Calculated properties

When FePt2Ni5 in P4/mmm (+1.5% biaxial strain in the (001) plane) is calculated with DFT (PBEsol), the magnetic moment is 0.83 μB per atom.
When NaCl-type IK (uniaxially strained by -0.5% along [110]) is calculated with PET-MAD-S 1.6 (machine-learned potential), the average volume per atom is 44.2 Å³ per atom. As measured, unstrained IK (Fm-3m) has a volume of 43.78 Å³/atom (diffraction).
We ran SevenNet-0 (machine-learned potential) on HfMoO8Zr2 in P-4m2, #115 and found that its incompressibility is 171 GPa.
We ran mBJ on rutile GeO2 in P42/mnm (-1% uniaxial strain along [100]) and found that its theoretical VBM–CBM gap is 3.56 eV. As measured, unstrained GeO2 (rutile, P42/mnm) has a band gap of 4.68 eV (10 K, optical absorption).
We ran AM05 on wurtzite MgO in P63mc and found that its theoretical VBM–CBM gap is 3.50 eV. In experiments on MgO (Fm-3m), the band gap is 8.0 eV (probably optical gap).
When MgAl2O4 in Imma is calculated with rigid-ion Morse (force field), the VRH shear modulus G is 107.9 GPa and the isotropic Young's modulus in the Voigt–Reuss–Hill (VRH) scheme is 278.8 GPa. In experiments on MgAl2O4 (Fd-3m), the shear modulus is 108.2 GPa (300 K). In experiments on MgAl2O4 (spinel, Fd-3m), the Young's modulus is 237.9 GPa (ceramic, sintered, about 5% porosity).
We ran DFT (PBEsol) on AuBr2ClCs in Cm, #8 (ε_biax = +1% in the (100) plane) and found that its average volume per atom is 32.2 Å³ per atom.
We ran DFT (PBEsol) on CHfNNb in P-6m2, #187 and found that its incompressibility is 235 GPa.
We ran DFT-LDA on Ga2MnNi in Fm-3m, #225 and found that its density is 9.110 g/cc, its mean nearest-neighbour distance is 2.465 Å, its a-axis length is 5.693 Å and its mean distance between the nickel site and the 8 closest atoms is 2.465 Å. As measured, Ga2MnNi (Fm-3m) has a = 5.84 Å (cubic austenite).
When Li2O7P2Pt in Imma, #74 is calculated with PBE+U (remark: doubtful), the harmonic average of the effective mass of holes over crystal directions is 0.738 m_e.
We ran revPBE+D3 on Cd3SSeTe in P3m1 and found that its theoretical VBM–CBM gap is 0.22 eV.
We ran r2SCAN meta-GGA on Al3B3N8Y2 in Pm, #6 (at the lattice parameters of In2Al3B3N8) and found that its harmonic average of the effective mass of holes over crystal directions is 1.817 m_e.